Mn2Ge (P4/nmm) by r²SCAN -> largest atomic magnetic moment 3.78 Bohr magnetons, magnetisation μ0M 0.00 T, magnitude of the spin polarization at the Fermi level 0.0 %, energetic preference for ferromagnetism over the lowest-lying alternative ordering -29 meV per magnetic atom
Ti8BiO7 (Cmmm) by r²SCAN (remark: the magnetic order is undecided) -> largest atomic magnetic moment 0.29 Bohr magnetons, magnetisation μ0M 0.05 T, magnitude of the spin polarization at the Fermi level 26 %, energetic preference for ferromagnetism over the lowest-lying alternative ordering 1 meV per magnetic atom
Cs2CaFeHf2F14 (Amm2) by r2SCAN+U (remark: the magnetic order is undecided) -> largest atomic magnetic moment 3.54 Bohr magnetons, magnetisation μ0M 0.14 T, energetic preference for ferromagnetism over the lowest-lying alternative ordering 0.0 meV per magnetic atom
Na2Eu2ZnO5 (P3m1) by r²SCAN (remark: the magnetic order is undecided) -> largest atomic magnetic moment 5.97 Bohr magnetons, magnetisation μ0M 1.00 T, energetic preference for ferromagnetism over the lowest-lying alternative ordering 0.0 meV per magnetic atom
NaVO2 (R-3m) by PBE -> largest atomic magnetic moment 1.34 Bohr magnetons, magnetisation μ0M 0.00 T, magnitude of the spin polarization at the Fermi level 0.0 %, energetic preference for ferromagnetism over the lowest-lying alternative ordering -61 meV per magnetic atom; vs measured: NaVO2 (C2/m): ordered moment 0.98 μB (powder, for V)
CrSeCl (F-43m) by PBE -> largest atomic magnetic moment 2.87 Bohr magnetons, magnetisation μ0M 0.00 T, energetic preference for ferromagnetism over the lowest-lying alternative ordering -10 meV per magnetic atom
Rh5Eu2B4 (Fmmm) by r²SCAN -> largest atomic magnetic moment 6.69 Bohr magnetons, magnetisation μ0M 1.01 T, magnitude of the spin polarization at the Fermi level 72 %, energetic preference for ferromagnetism over the lowest-lying alternative ordering 13 meV per magnetic atom
double perovskite yttrium nickel manganite by r2SCAN+U -> largest atomic magnetic moment 2.71 Bohr magnetons, magnetisation μ0M 0.54 T, energetic preference for ferromagnetism over the lowest-lying alternative ordering 6 meV per magnetic atom; vs measured: ordered moment 3.12 μB (for Mn, 10 K, neutron powder diffraction), saturation moment per atom 0.497 μB (polycrystal, 5 K, magnetization up to 5 T)
Mg4NiS5 (P-3m1) by r²SCAN (remark: the magnetic order is undecided) -> largest atomic magnetic moment 1.46 Bohr magnetons, magnetisation μ0M 0.14 T, energetic preference for ferromagnetism over the lowest-lying alternative ordering 0.0 meV per magnetic atom
FeScO4H2 (Fdd2) by r2SCAN+U -> largest atomic magnetic moment 3.98 Bohr magnetons, magnetisation μ0M 0.00 T, energetic preference for ferromagnetism over the lowest-lying alternative ordering -116 meV per magnetic atom
Fe6Li2KGe4 (P6/mmm) by r²SCAN -> largest atomic magnetic moment 2.49 Bohr magnetons, magnetisation μ0M 0.00 T, magnitude of the spin polarization at the Fermi level 0.0 %, energetic preference for ferromagnetism over the lowest-lying alternative ordering -47 meV per magnetic atom
CrS (chromous sulfide) (P63/mmc) by r²SCAN -> largest atomic magnetic moment 3.35 Bohr magnetons, magnetisation μ0M 0.00 T, magnitude of the spin polarization at the Fermi level 0.0 %, energetic preference for ferromagnetism over the lowest-lying alternative ordering -85 meV per magnetic atom; vs measured: CrS (monoclinic, C2/c): ordered moment 3.4 μB (for Cr, neutron diffraction)